Computed values

With DFT-PBEsol, we obtain for CuAl<sub>2</sub> (P-3m1) (cell parameters taken from NiAl<sub>2</sub>) a c-axis resistivity scaling figure of merit (ρ<sub>0λ</sub>) of 13.38 10⁻¹⁶ Ω m².

With DFT-PBE, we obtain for w-BN (P63mc) (at 16 GPa) an elastic modulus C<sub>33</sub> of 1138 GPa, an elastic modulus C<sub>44</sub> of 348.8 GPa, a polycrystalline Poisson's ratio ν (Hill average) of 0.138, a longitudinal wave speed c<sub>L</sub> in a polycrystal of 16.48 km/s, an aggregate shear-wave velocity V<sub>S</sub> of 10.68 km/s and a Θ<sub>D</sub> (elastic) of 1949 K. When BN (F-43m) is measured, the Poisson's ratio is 0.12 (single crystal, dense-aggregate value from single-crystal elastic constants). When BN (wurtzite, P63mc) at ambient pressure is measured, the longitudinal speed of sound is 16000 m/s (orientational average, inelastic X-ray scattering), the transverse speed of sound is 11450 m/s (orientational average, inelastic X-ray scattering) and the Debye temperature is 1400 K (300 K).

Calculations on CuGaSe2 (R-3m) with DFT-r2SCAN yield a ρ of 5.320 g cm⁻³, a mean NN distance of 2.333 angstrom, an a of 3.805 angstrom, a c of 21.75 angstrom and an average distance from the Se site to its 4 nearest neighbors of 2.507 angstrom. In the lab, CuGaSe2 (chalcopyrite, I-42d) shows a density of 5.56 g/cm³.

Calculations on rock salt ScS (Fm-3m) ((111) in-plane biaxial strain of +2%) with DFT-PBEsol yield an a of 5.181 angstrom, a ρ of 3.683 g cm⁻³, a mean NN distance of 2.590 angstrom, a shortest S–neighbor distance in the first coordination shell of 2.590 angstrom, a largest S–ligand distance in the first coordination shell of 2.590 angstrom and a strain along the (111) plane normal of -2.064 %. Measurements on unstrained ScS (Fm-3m) find a density of 3.59 g/cm³ (pycnometry). Measurements on unstrained ScS (NaCl type, Fm-3m) find a = 5.192 Å.

Calculations on NaCl-type YS with PET-OMat-S (machine-learned potential) (remark: without LO-TO splitting) yield a highest phonon wavenumber at q = 0 (without LO–TO splitting) of 282 cm^-1.

Calculations on TiRhAl<sub>2</sub> (P4/mmm) with DFT-PBEsol yield a ρ × λ (directional average) of 9.878 10⁻¹⁶ Ω m², a product of resistivity and electron mean free path in the ab plane of 8.587 10⁻¹⁶ Ω m², a c-axis resistivity scaling figure of merit (ρ<sub>0λ</sub>) of 14.13 10⁻¹⁶ Ω m², a polycrystalline Poisson's ratio ν (Hill average) of 0.307, a longitudinal wave speed c<sub>L</sub> in a polycrystal of 6.536 km/s and an aggregate shear-wave velocity V<sub>S</sub> of 3.446 km/s.

Calculations on AlBN2 (P-4m2) (+1% biaxial strain in the (110) plane) with PBEsol on HSE06 bands+SOC yield an isotropically averaged electron mobility μ<sub>e</sub> at 300 K of 617.5 cm²/(V s), a mean mobility of electrons parallel to the strained plane at T = 300 K of 572.8 cm²/(V s), a μ<sub>n</sub> (300 K, normal to strain plane) of 707.0 cm²/(V s), a directionally averaged hole mobility at 300 K of 105.3 cm²/(V s), an average hole mobility in the strained plane at 300 K of 92.63 cm²/(V s) and a hole drift mobility perpendicular to the plane of strain (T = 300 K) of 130.8 cm²/(V s).

Calculations on hcp Li (P63/mmc) (-1.5% uniaxial strain along [0001]) with revPBE+D3(BJ) yield a calculated bandgap energy of 0.00 eV. In experiments on unstrained Li (bcc, Im-3m), the band gap is 0 eV (a metal, no gap).

With MACE-MPA-0 (machine-learned potential), we obtain for HfZrN2 (P4/mmm) an elastic modulus C<sub>44</sub> of 99.60 GPa, a polycrystalline Poisson's ratio ν (Hill average) of 0.298, a longitudinal wave speed c<sub>L</sub> in a polycrystal of 6.463 km/s, an aggregate shear-wave velocity V<sub>S</sub> of 3.466 km/s and a Θ<sub>D</sub> (elastic) of 504.2 K.

With DFT-PBEsol, we obtain for fluorite-type SrCl2 (Fm-3m) an atomic volume of 27.6 Å3/atom. As measured, it has a volume of 28.23 Å³/atom (diffraction).

Calculations on ordered Sn<sub>0.25</sub>Si<sub>0.75</sub> (P3m1) ((0001) in-plane biaxial strain of -0.8%) with RPBE yield an E(ε) − E(0) of 1.560 meV atom⁻¹ and a ⟨σ<sub>∥</sub>⟩ (tension positive) of -1.280 GPa.

Calculations on tetragonal BaO<sub>2</sub> (at 2.5 gigapascals) with DFT-PBEsol yield a hole effective mass (harmonic mean over directions) of 2.632 m₀.

Calculations on GaN (-1% [0001] uniaxial strain) with DFT-PBEsol (remark: doubtful) yield a tension-positive uniaxial stress of -3.306 GPa.

Calculations on B2 CoAl with DFT-PBEsol yield an a of 2.823 angstrom, a ρ of 6.345 g cm⁻³, a mean NN distance of 2.444 angstrom and an average bond length from Co to its 8 closest atoms of 2.444 angstrom. In the lab, CoAl (Pm-3m) shows a = 2.86 Å and a density of 6.14 g/cm³ (B2, from lattice parameters).

With HSE06@PBE, we obtain for zinc blende BP a calculated bandgap energy of 1.96 eV. Measurements on it find a band gap of 2.0 eV (298 K).

Calculations on ordered W<sub>0.5</sub>Mo<sub>0.5</sub>Ge<sub>0.5</sub>Si<sub>0.5</sub> (P3m1) with DFT-r2SCAN yield an electronic DOS in a window of about ±0.2 eV centered on the Fermi energy of 0.333 states/eV per atom, a Fermi-surface average of v<sub>F</sub> of 4.324 10⁵ m/s, a Drude plasma energy ħω_p averaged over directions of 3.568 eV, a ħω_p,ab of 3.163 eV, a c-axis unscreened plasma energy of 4.265 eV and a ρ × λ (directional average) of 18.78 10⁻¹⁶ Ω m².

Calculations on CuAu-I Ga<sub>0.5</sub>Al<sub>0.5</sub>As (-0.8% [001] uniaxial strain) with DFT-r2SCAN yield an atomic volume of 22.7 Å3/atom.

Calculations on InP (-1.5% [001] uniaxial strain) with rev-vdW-DF2 (remark: doubtful: the gap is so narrow that the bands may be inverted) yield a m<sub>e</sub>* of 0.03 m₀. In experiments on unstrained InP (zincblende, F-43m), the electron mass is 0.077 m_e (300 K).

With DFT-PBEsol, we obtain for 3R-CuAlO<sub>2</sub> (at 4 gigapascals) (remark: without LO-TO splitting) a highest phonon wavenumber at q = 0 (without LO–TO splitting) of 772 cm^-1. Measurements on CuAlO2 (delafossite 3R, R-3m) at ambient pressure find a highest zone-centre phonon of 773 cm⁻¹ (powder, 300 K, Raman spectroscopy).

Calculations on Mg<sub>2</sub>Si (Fm-3m) (-1.5% [001] uniaxial strain) with DFT-PBEsol yield an aggregate shear-wave velocity V<sub>S</sub> of 4.711 km/s and a Θ<sub>D</sub> (elastic) of 562.2 K. Experiment gives unstrained Mg2Si (Fm-3m) a Debye temperature of 450 K (300 K).

With GW (G0W0 from PBE), we obtain for NaI (Fm-3m) a calculated bandgap energy of 5.64 eV. When NaI (Fm-3m) is measured, the band gap is 5.9 eV (rock salt, mostly low-temperature values).

With DFT-PBEsol, we obtain for RuO<sub>2</sub> (P4<sub>2</sub>/mnm) ((001) in-plane biaxial strain of +3%) an a of 4.600 angstrom, a c of 3.016 angstrom, a ρ of 6.925 g cm⁻³, a mean NN distance of 1.969 angstrom, a shortest O–neighbor distance in the first coordination shell of 1.969 angstrom and a largest O–ligand distance in the first coordination shell of 1.981 angstrom. In the lab, unstrained RuO2 (tetragonal, P42/mnm) shows a = 4.491, c = 3.106 Å and a density of 6.97 g/cm³ (relative density).

Calculations on YAuO<sub>2</sub> (P6<sub>3</sub>/mmc) with PET-OMAD-S (machine-learned potential) yield an elastic modulus C<sub>44</sub> of 38.07 GPa and a polycrystalline Poisson's ratio ν (Hill average) of 0.309.

Calculations on AlB<sub>3</sub>P<sub>4</sub> (P-43m) with HSE06@PBE yield a calculated bandgap energy of 1.63 eV.